Computed values

Task: estimate the r²SCAN+rVV10 result for SnClF (space group P4/nmm).
Answer: volume 19 Å³/atom
Experimentally, SnClF (Pnma) has a volume of 22.59 Å³/atom (diffraction).